Simulation summary

Task: estimate the r²SCAN0 result for Ba4PbZr5O15 (space group Cmmm).
Answer: theoretical Eg 5.8 eV

Q: What does SCAN give for TiNbAl₆ (space group Cmmm, No. 65)?
A: The theoretical Eg is 0.0 eV.

In the lab, Al2SiO5 (Pnnm) shows a band gap of 9.2 eV (andalusite, 300 K, normal-incidence specular reflectance).
Task: estimate the PBE0@PBE result for andalusite (Al₂SiO₅).
Answer: theoretical Eg 7.6 eV

Q: What does r2SCAN give for Li₆CdCl₈ (space group Fm3̄m, No. 225)?
A: The theoretical Eg is 5.0 eV.

Q: What does HSE06@PBE give for Ge2SiN4 (space group Cc)?
A: The theoretical Eg is 3.7 eV.

In the lab, Cd4HgTe5 (alloy, F-43m) shows a band gap of 1.05 eV (300 K, optical transmission).
Q: What does LDA give for Cd₄HgTe₅ (space group P3m1, No. 156) (remark: doubtful: the gap is so narrow that the bands may be crossed or inverted)?
A: The theoretical Eg is 0.1 eV.

In experiments on unstrained RuB2 (orthorhombic layered, puckered boron honeycomb, Pmmn), the band gap is 0 eV (metallic, no gap).
Q: What does LDA give for orthorhombic ruthenium diboride (under uniaxial strain of -2.4% in the [100] direction, other dimensions fixed)?
A: The theoretical Eg is 0.0 eV.

Task: estimate the PBE result for Ru₃PtPdNi (space group Pmm2, No. 25) ((001)-plane biaxial strain: +2%).
Answer: theoretical Eg 0.0 eV

Task: estimate the GW (G0W0@PBE) result for Al₅Sb₄As (space group I4̄, No. 82).
Answer: theoretical Eg 1.7 eV

Experimentally, unstrained Ga0.5In0.5P (CuPt-ordered, R3m) has a band gap of 1.85 eV (298 K, ordered alloy, smallest gap observed).
Task: estimate the PBE result for CuPt-ordered InGaP₂ ((0001)-plane biaxial strain: +1.5%).
Answer: theoretical Eg 0.5 eV

Experimentally, MgO (Fm-3m) has a band gap of 7.6 eV.
Q: What does PBE+D3(BJ) give for MgO (magnesia) (space group Fm3̄m, No. 225)?
A: The theoretical Eg is 4.8 eV.

In the lab, unstrained BN (hexagonal, P63/mmc) shows a band gap of 6.4 eV (approximate).
Q: What does SCAN give for h-boron nitride ((0001)-plane biaxial strain: +3%)?
A: The theoretical Eg is 3.7 eV.

Task: estimate the PBE+D3(BJ) result for Cu₂InGaO₄ (space group P3̄m1, No. 164).
Answer: theoretical Eg 0.2 eV

Q: What does HSE06@PBE give for PbZnSeTe (space group R3m, No. 160) (lattice fixed to that of PbSnSeTe)?
A: The theoretical Eg is 1.0 eV.

Measurements on CdMnTe2 (alloy, F-43m) find a band gap of 2.2 eV (293 K, optical absorption edge).
Q: What does PBEsol0 give for CdMnTe₂ (space group Cm, No. 8) (remark: doubtful: the step to a band edge, which was taken from another method's bands, may not hold here)?
A: The theoretical Eg is 2.8 eV.

Q: What does PBEsol give for IrCo2Ni (space group Pmm2)?
A: The theoretical Eg is 0.0 eV.

Task: estimate the HSE06@PBE result for Zn₄SnGeSi₂N₈ (space group P1, No. 1) ((001)-plane biaxial strain: -1%).
Answer: theoretical Eg 3.4 eV

In the lab, unstrained LaAlO3 (perovskite, R-3c) shows a band gap of 5.6 eV.
Task: estimate the LDA result for rhombohedral LaAlO3 (space group R-3c) (+2% biaxial strain in the (0001) plane).
Answer: theoretical Eg 3.9 eV

Task: estimate the PBE result for WTi₄C₅ (space group R3̄m, No. 166) ((0001)-plane biaxial strain: -2.25%).
Answer: theoretical Eg 0.0 eV

Experimentally, unstrained SnS1.25Se0.75 (alloy, P-3m1) has an optical gap of 1.71 eV (300 K, piezoreflectance).
Q: What does HSE06@PBE give for Sn4S5Se3 (space group Cm) (-1.6% biaxial strain in the (001) plane)?
A: The theoretical Eg is 1.1 eV.

In experiments on unstrained C (phase not stated), the band gap is 5.47 eV (indirect).
Task: estimate the rev-vdW-DF2 result for C (space group R-3m) (+2.4% biaxial strain in the (0001) plane).
Answer: theoretical Eg 0.0 eV

Q: What does HSE06@PBE give for AlNbO4 (space group Cmmm) (+1% uniaxial strain along [001])?
A: The theoretical Eg is 3.5 eV.

Task: estimate the LDA result for TiV₄Si₃ (space group I4/mcm, No. 140) ((001)-plane biaxial strain: +3%).
Answer: theoretical Eg 0.0 eV

Q: What does LAK give for Hf2TiS6 (space group C2/m) (-2% biaxial strain in the (001) plane)?
A: The theoretical Eg is 0.8 eV.

Task: estimate the r2SCAN result for Ga₂AlAs₃ (space group I4̄m2, No. 119).
Answer: theoretical Eg 1.4 eV

Task: estimate the HSE06@PBE result for MgZn₅O₆ (space group P3m1, No. 156) ((0001)-plane biaxial strain: +2%).
Answer: theoretical Eg 2.8 eV

Task: estimate the PBEsol result for Mg₂SSe (space group P4̄m2, No. 115) (+2% equibiaxial strain in (001), other strain components zero).
Answer: theoretical Eg 2.6 eV

Q: What does PBEsol give for RuNiAl₂ (space group P4/mmm, No. 123) ((001)-plane biaxial strain: +1%)?
A: The theoretical Eg is 0.0 eV.

Task: estimate the GW (G0W0@PBE) result for GeSiO₄ (space group Cmmm, No. 65) (+2% uniaxial deformation along [100]).
Answer: theoretical Eg 5.4 eV

Task: estimate the PBE result for Co₂Pt₂SiGe (space group P3m1, No. 156).
Answer: theoretical Eg 0.0 eV

Task: estimate the r2SCAN result for MgSnS₂ (space group P4/mmm, No. 123) (lattice fixed to that of MgPbS₂).
Answer: theoretical Eg 0.0 eV

Task: estimate the HSE06@PBE result for alpha-GaAsO4 (space group P3121) (-1% biaxial strain in the (0001) plane).
Answer: theoretical Eg 4.9 eV